DFT results

DFT-PBEsol gives the (110) surface of Pt3Ag7 [Pmm2] (9.2 Å film) (remark: doubtful) a DOS within ~0.2 eV of EF of 0.541 states/eV per atom. DFT-r2SCAN predicts that a thin (010)-oriented layer of TiPt₂ (~8 Å thick, outermost Pt replaced by Pd) (remark: doubtful) has a DOS within ~0.2 eV of EF of 0.820 states/eV per atom. LDA+U predicts that the (100) surface of YBiV2O8 [I-4m2] (7.2 Å film) has an EA of 4.16 eV. DFT (LDA) predicts that the (100) surface of CoSn2 [I4/mcm] (9.4 Å film) has an E_surf of 1.03 J/m2. Measurements on WN (P-6m2) find a volume of 10.23 Å³/atom (diffraction). HISS predicts that WN (tungsten mononitride) [I4₁md] has a mean atomic volume of 9.9 Å^3/atom. DFT-r2SCAN predicts that a neutral Fe-on-Pt antisite (site 1 of 2) in Fe2Pt3 [Fdd2] (30-atom cell) has a DOS within ~0.4 eV of EF of 0.662 states/eV per atom, a spin polarization ratio near the Fermi energy of -52.97 %, a total spin magnetic moment of the cell of 48.63 μB and a largest atomic spin magnetic moment of 3.402 μB. PET-OMat-S (machine-learned potential) predicts that Pd₆AuSb₂ [C2/m] has a mean atomic volume of 17.1 Å^3/atom. DFT-r2SCAN predicts that Hg at the In position in Mg₃La₃AuIn₂ [P31m] (on 1 of 12 sublattice sites) has an energy of substitution of 0.24 eV.